Computed values

## Ca3SiO [#74]
BEEF-vdW results
V/N: 21.3 A^3/atom
experiment: Ca3SiO (Pnma): volume = 20.98 Å³/atom (diffraction)

## In2CoNiSb2 (indium cobalt nickel antimonide) [#160]
PET-OMat-S (machine-learned potential) results
V/N: 20.2 A^3/atom

## BaPdBiO6 (barium palladium bismuth oxide) [#149]
DFT-PBEsol results
V/N: 16.0 A^3/atom

## intermetallic Ta3Mo5 [#115]
EAM (force field) results
V/N: 16.3 A^3/atom

## AlNb2B6 (aluminum niobium boride) [#191]
BEEF-vdW results
V/N: 9.0 A^3/atom

## intermetallic TaV2Mn [#71]
MACE-MPA-0 (machine-learned potential) results
V/N: 13.9 A^3/atom

## Sr2Al2O5 (strontium aluminum oxide) [#12]
rigid-ion Morse (force field) results
V/N: 12.7 A^3/atom

## NaCaLuH6 (sodium calcium lutetium hydride) [#174], pressure: 2.5 GPa
mBEEF results
V/N: 10.6 A^3/atom

## CuAuO2 (copper gold oxide) [#166]
MACE-MPA-0 (machine-learned potential) results
V/N: 14.6 A^3/atom

## Au2InAlS2Se2 [#1]
DFT-PBEsol results
V/N: 23.1 A^3/atom

## copper zinc tin sulfide (Cu2ZnSnS4) [#82], (001) in-plane biaxial strain of +1.2%
DFT-PBEsol results
V/N: 19.6 A^3/atom
experiment: unstrained Cu2ZnSnS4 (I-4): volume = 20.02 Å³/atom (293 K, diffraction)

## beta-Si3N4 [P63/m], -2.25% uniaxial strain along [11-20]
DFT (LDA) results
V/N: 10.1 A^3/atom
experiment: unstrained Si3N4 (P63/m): volume = 10.39 Å³/atom (200 K, diffraction)

## zinc sulphide (ZnS) [#186], pressure: 10 GPa
DFT-r2SCAN results
V/N: 17.7 A^3/atom
experiment: ZnS (4-layer polytype, P63mc) at ambient pressure: volume = 19.81 Å³/atom (diffraction)

## intermetallic Hf2MoPt [#225]
DFT-PBEsol results
V/N: 17.4 A^3/atom

## K2FeGeTe4 [I-42m]
r2SCAN+rVV10 results
V/N: 31.7 A^3/atom

## BaCa2PSb [#99]
DFT-HSE06 results
V/N: 38.3 A^3/atom

## Hf2WIn [P4/mmm]
AM05 results
V/N: 19.5 A^3/atom

## intermetallic Co3TlAl2 [#123]
DFT (LDA) results
V/N: 12.4 A^3/atom

## Cs4Ca2Te3S [#8]
HSE12 results
V/N: 47.6 A^3/atom

## Sr2PtAuZn2Si4 [C222]
DFT-r2SCAN results
V/N: 18.8 A^3/atom

## ScAlN2 (scandium aluminum nitride) [#10]
AM05 results
V/N: 9.8 A^3/atom

## Hf3Al2B4 [R32], +0.8% uniaxial strain along [1-100]
r2SCAN+SOC results
V/N: 12.4 A^3/atom

## intermetallic PdNiCuAl [#119]
MACE-MPA-0 (machine-learned potential) results
V/N: 12.9 A^3/atom

## PdRu7Si4 [I-42m]
DFT-r2SCAN results
V/N: 14.6 A^3/atom